Simulation summary

r²SCAN+U run on Co1 Cs2 O3 (Cmce, #64) finished: elongation of the equilibrium morphology = 1.642, flatness of the equilibrium crystal shape = 1.59, largest {hkl} Wulff area fraction = 49 %, area-weighted mean surface energy from the Wulff construction = 0.22 J m-2, energy of formation of a 5 nm nanocrystal = -1.350 eV per atom, sphericity of the Wulff shape = 0.78
r²SCAN+rVV10 run on In1 La2 Rh2 (P4/mbm, #127) finished: bulk modulus B = 89 GPa
DFT (r2SCAN) run on Ruddlesden-Popper Ba2ZrO4 (I4/mmm) finished: cell volume per atom = 16.9 Å³/atom; vs measured: volume 17.16 Å³/atom (diffraction)
DFT (r2SCAN) run on C1 Hf3 S3 (I4132, #214), (310)-oriented surface finished: surface energy = 0.90 J m-2
DFT (r2SCAN) run on Be2 Ga1 Ti2 (P4/mbm, #127), (201)-oriented surface finished: surface energy = 2.29 J m-2
DFT (r2SCAN) run on O8 Pb1 W2 (P2/c, #13), (011)-oriented surface finished: VBM depth below vacuum = 9.09 eV
r²SCAN+rVV10 run on KYTe2 (R-3m), (10-14) surface finished: electron affinity (semilocal DFT) = 3.14 eV, ionization energy (IE) calculated with a semilocal XC functional = 4.73 eV
DFT (r2SCAN) run on Cu9 Gd1 In2 (P4/mbm, #127), H interstitial defect finished: interstitial hydrogen binding energy = 0.11 eV, volume change on inserting one H atom = 1.7 Å3, M_tot(host cell + one H atom) − M_tot(host cell) = 0.06 Bohr magnetons
DFT (r2SCAN) run on Ce1 Ge1 Ni1 (P63/mmc, #194) finished: bulk modulus B = 94 GPa
DFT (r2SCAN) run on C1 Hf2 P1 (P63/mmc, #194) finished: modulus of rigidity (G) = 138 GPa, Young's modulus = 334 GPa
DFT (r2SCAN) run on Ag2GeO3 (silver metagermanate) (P212121, #19) finished: formation energy = -0.98 eV per atom
DFT (r2SCAN) run on O3-NaScO2 finished: crystal density = 3.57 g cm⁻³, E_hull (compound itself excluded from the hull) = -195 meV atom⁻¹, cohesive energy per atom = 5.81 eV per atom
r²SCAN+rVV10 run on S28 Si5 Y12 (P1, #1) finished: bulk modulus B = 74 GPa
r²SCAN+rVV10 run on Bi1 O4 Sc1 (P2/c, #13) finished: average electron effective mass = 0.44 m_e
hybrid DFT (HSE06) run on Lu1 Pr1 Se3 (Cmcm, #63) (remark: 4f levels left out) finished: calculated E_gap = 1.08 eV; vs measured: optical gap 1.56 eV (at an unstated temperature, by diffuse reflectance)
r²SCAN+rVV10 run on 1T-platinum diselenide finished: modulus of rigidity (G) = 30 GPa, Young's modulus = 75 GPa
r²SCAN+U run on Mn1 Na1 Nd3 O12 Ti3 (P1, #1) (remark: 4f moments left out) finished: maximum local magnetic moment = 4.09 Bohr magnetons, magnetisation μ0M = 0.00 T, E(lowest non-FM order) − E(FM) = -5 meV per magnetic atom
DFT (r2SCAN) run on Ag4 Ga1 (I4/m, #87), (121)-oriented surface finished: ΔE_ads of undissociated H2O at the r²SCAN level = -0.27 eV
DFT (r2SCAN) run on Hg2 Na2 Se3 (C2/c, #15) finished: formation energy = -0.70 eV per atom
DFT (r2SCAN) run on Au1 Mg2 Sr1 (Cmcm, #63), neutral Mg vacancy finished: vacancy-induced Δμ_tot = 0.00 Bohr magnetons
DFT (r2SCAN) run on Fe1 Na1 O8 Ti3 (Cm, #8), (010)-oriented surface (remark: on (010), C next to Fe, H to Fe and O) finished: r²SCAN barrier height Eb for dissociative chemisorption of gaseous CH4 = 1.25 eV, r2SCAN activation energy for dissociation of adsorbed CH4 = 1.43 eV, CH4 dissociation TS energy (r2SCAN) = 1.25 eV
DFT (r2SCAN) run on Cu13 Si2 (Cmcm, #63) finished: cell volume per atom = 11.5 Å³/atom
hybrid DFT (HSE06) run on O6 Te1 V2 (P42/mnm, #136) finished: calculated Eg (direct) = 2.97 eV, crystal density = 5.66 g cm⁻³, E_hull (compound itself excluded from the hull) = 11 meV atom⁻¹
an optimally tuned hybrid (PBE-based, with a spin-orbit correction) run on Ag2 Be1 S4 Si1 (I-4, #82) finished: excess of the minimum direct energy gap over Eg as predicted by the optimally tuned hybrid = 0.13 eV